When SnGeS2Se2 (space group Pm) is calculated with r2SCAN+D3(BJ), the calculated energy band gap is 0.58 eV.
We ran PBEsol on a (110) film of ScS (about 9 Å thick) and found that its calculated energy band gap is 0.00 eV.
When bulk TaLiO3 (R3c) is measured, the band gap is 4.8 eV (powder, UV-vis diffuse reflectance). When the ferroelectric TaLiO3 (11-20) surface (slab thickness = 7.8 Å) is calculated with PBE0@PBE, the calculated energy band gap is 5.57 eV.
We ran PBEsol on PdCo2S4 (space group Fd-3m) and found that its calculated energy band gap is 0.00 eV.
When a (100)-oriented film of Ni4WHf (~8 Å thick ({001} of the parent tetragonal lattice)) is calculated with PBEsol, the calculated energy band gap is 0.00 eV.
When In4TeSeS2 (space group Pm) is calculated with r2SCAN+D4, the calculated energy band gap is 0.99 eV.
As measured, GeTe (R3m) has an optical gap of 0.8 eV (crystalline, approximate absorption edge, probably Burstein-shifted above the true gap). We ran PBE on cubic GeTe (space group Fm-3m) and found that its calculated energy band gap is 0.17 eV.
When Ga2InAlSbAs3 (space group No. 6) is calculated with PBEsol, the calculated energy band gap is 0.21 eV.
When Cd2SeTe (space group No. 156) is calculated with HSE06@PBE, the calculated energy band gap is 0.94 eV.
In the lab, RbH (Fm-3m) shows a band gap of 4.91 eV (powder, optical transmission). We ran PBE+D3 on rock-salt RbH and found that its calculated energy band gap is 2.90 eV.
We ran PBE on Al2PSb (space group No. 6) and found that its calculated energy band gap is 0.69 eV.
When the GeSnSSe (11-20) surface (space group No. 160) (slab thickness = 8.0 Å) is calculated with HSE06@PBE, the calculated energy band gap is 1.41 eV.
When the TaAlO4 (001) surface (space group No. 13) (slab thickness = 7.3 Å) is calculated with GLLB-SC, the calculated energy band gap is 5.46 eV.
Measurements on bulk AlSb (cubic, F-43m) find a band gap of 1.62 eV (298 K). When the AlSb (100) surface (space group No. 63) (slab thickness = 5.5 Å) is calculated with LDA, the calculated energy band gap is 0.00 eV.
As measured, bulk HgTe (phase not stated) has a band gap of 0.0 eV (zero-gap material). When the wurtzite HgTe (11-20) surface (slab thickness = 9.2 Å) is calculated with HSE06, the calculated energy band gap is 1.47 eV.
We ran PBEsol on the Heusler Ni2MnGe (110) surface (space group No. 225) (slab thickness = 8.2 Å) and found that its calculated energy band gap is 0.00 eV.
We ran HSE06@PBE on the Hf2MgO5 (001) surface (space group No. 63) (slab thickness = 15.5 Å) and found that its calculated energy band gap is 5.20 eV.
When HfTi2ZrO8 (space group P422) is calculated with HSE06, the calculated energy band gap is 4.67 eV.
We ran LDA on AlBAs2 (space group No. 12) and found that its calculated energy band gap is 0.00 eV.
We ran HSE06@PBE on SrFCl (space group No. 194) and found that its calculated energy band gap is 7.11 eV.
When a (111)-oriented film of Rb2S (≈9-Å-thick layer) is calculated with PBE, the calculated energy band gap is 1.72 eV.
As measured, Si0.5Ge0.5 (alloy, amorphous) has an optical gap of 1.45 eV (film, hydrogenated a-Si,Ge:H, about 50 at.% Ge, glow discharge, Tauc plot). We ran PBE on the SiGe (010) surface (space group No. 25) (H-passivated thin film, t = 21.8 Å) and found that its calculated energy band gap is 0.77 eV.
When HfSnSi2O8 (space group Cm) is calculated with LDA, the calculated energy band gap is 2.67 eV.
As measured, bulk Sn3SSe5 (alloy, P-3m1) has an optical gap of 1.41 eV (300 K, piezoreflectance). We ran PBE+D3(BJ) on a 2D sheet of Sn3SSe5 (space group No. 8) (layer number N = 1) and found that its calculated energy band gap is 0.78 eV.
We ran HSE06 on the ScAgS2 (11-20) surface (space group No. 160) (slab thickness = 3.8 Å) and found that its calculated energy band gap is 3.09 eV.
In the lab, CoCl2 (R-3m) shows a band gap of 3.9 eV (film, 1 layer, scanning tunnelling spectroscopy at low temperature). When a sheet of CdCl2-type CoCl2 (space group R-3m) (1 layer) is calculated with PBEsol0, the calculated energy band gap is 4.85 eV.
When the Pt2Mo-type Ni2Mo (110) surface (slab thickness = 6.3 Å) is calculated with PBEsol, the calculated energy band gap is 0.00 eV.
We ran HSEsol on RbK2B2Ta3O12 (space group No. 38) and found that its calculated energy band gap is 4.05 eV.
Experiment gives AlP (F-43m) a band gap of 2.45 eV (300 K, indirect absorption edge). When zinc-blende AlP (space group F-43m) is calculated with r2SCAN, the calculated energy band gap is 1.92 eV.
When ZnMgY4Se8 (space group No. 216) is calculated with PBEsol, the calculated energy band gap is 0.58 eV.
When HfWO4 (space group P4/mmm) is calculated with PBE, the calculated energy band gap is 0.00 eV.
We ran PBEsol on the (11-20) surface of ZrWC2 (space group P-6m2) (9.1 Å film) and found that its calculated energy band gap is 0.00 eV.